Calculated properties

When FeMnNi3Pt3 [P-4m2] is calculated with MACE-MPA-0 (machine-learned potential), the atomic volume is 13 A^3/atom.
When CdCu6Li [P4/mmm] is calculated with AM05 (remark: doubtful: it relaxed to a cell whose proportions differ from the given one's by over 8%; without LO-TO splitting), the highest optical phonon frequency at Γ is 451 cm⁻¹.
When Co2Fe4NiPt [Amm2] is calculated with GGA-PBEsol, the magnetic moment is 1.9 Bohr magnetons per atom.
We ran r2SCAN meta-GGA on body-centered cubic tantalum metal and found that its atomic volume is 18 A^3/atom. Measurements on it find a volume of 18.06 Å³/atom (diffraction).
When Ni6PtRu [Pmm2] is calculated with PET-OMat-S (machine-learned potential) (remark: without LO-TO splitting), the highest optical phonon frequency at Γ is 261 cm⁻¹.
We ran AM05 on S3SeZn4 [P3m1] (+1.5% biaxial (0001) strain at constant perpendicular cell length) and found that its total energy per atom referenced to zero strain is 4.846 meV per atom and its avg. in-plane stress (+ = tension) is 2.301 GPa.
We ran optB88-vdW on CdO (cadmium(II) oxide) [Fm-3m] and found that its longitudinal wave speed c_L in a polycrystal is 4.977 km/s, its transverse sound velocity v_t of the polycrystalline aggregate is 2.466 km/s and its Debye temperature from elastic constants is 344.9 K. Experiment gives it a Debye temperature of 255 K (NaCl structure, diffraction, neutral-atom scattering factors, X-ray Debye-Waller factors).
We ran MACE-MPA-0 (machine-learned potential) on GeMo [P213] (-1% biaxial strain parallel to (001)) and found that its total energy per atom referenced to zero strain is 2.162 meV per atom and its avg. in-plane stress (+ = tension) is -2.324 GPa.
We ran GGA-PBE on GdScO3 (gadolinium scandium oxide) [P3m1] and found that its mass density is 6.394 g/cc, its mean nearest-neighbor separation is 2.179 angstrom, its lattice parameter along the a axis is 3.585 angstrom, its lattice parameter c is 5.836 angstrom and its average distance from the Gd site to its 6 nearest neighbors is 2.342 angstrom. In experiments on GdScO3 (perovskite, Pnma), the density is 6.638 g/cm³ (from unit-cell volume).
We ran GGA-PBE on NbIr3 [Pm-3m] and found that its B_0 is 317 GPa.
We ran GGA-PBEsol on a 2D sheet of O6SW (remark: doubtful) and found that its near-Fermi-level density of states (DOS, window half-width ≈ 0.2 eV) is 0.123 states/eV per atom.
We ran GGA-PBEsol on LuF3 (lutetium trifluoride) [P-3m1] and found that its static ε_r is 10. Experimentally, LuF3 (Pnma) has a static permittivity of 9.093 (along a, 295 K, polarized infrared reflectance).